DFT results

* AlB2-type NbB2, neutral vacancy on the B sublattice, Nb-rich limit, 24-atom supercell: PET-OMAD-S (machine-learned potential) defect formation energy -0.31 eV
* monoclinic Hf1 Nb2 O8 V1 [P2/m]: r2SCAN meta-GGA net moment 0.25 μB/atom
* cubic Ni1 Si1 Ti1 [F-43m]: DFT (PBEsol) volume 14.0 Å³/atom; vs experimental value: Ni1 Si1 Ti1 (Pnma): volume = 13.19 Å³/atom (diffraction)
* trigonal Ca1 Li1 P1 [P31m], neutral vacancy on the P sublattice (next to 3 Ca and 6 Li), calculated in a cell of 27 atoms: r2SCAN meta-GGA net spin moment of the cell 1 μB, largest spin moment on one atom 0.036 μB
* rhombohedral Cr1 Cu1 S2 [R3m], neutral vacancy on the Cu sublattice, calculated in a cell of 28 atoms: DFT (PBEsol) mean outward shift of the defect site's first shell of neighbours 0.004 Å, largest shift of a host atom 0.089 Å
* rhombohedral Co1 Ni1 Si4 [R-3m], As at the Si position (4-fold site), 1 in every 16 substituted: DFT (PBE) (remark: doubtful: it includes the strain energy of another functional's geometry) substitution energy 1.06 eV
* rhombohedral Ga2 Ge1 Se1 [R3m]: PBEsol+D3(BJ) density of states within about 0.4 eV of the Fermi level 0.161 states/eV per atom
* rhombohedral Cd1 Mg1 S4 Zn2 [R3m], P at the S position (next to 1 Mg and 3 Zn), x_P = 25%: DFT (PBE) (remark: doubtful) net spin moment of the cell 0.183 μB, largest spin moment on one atom 0.066 μB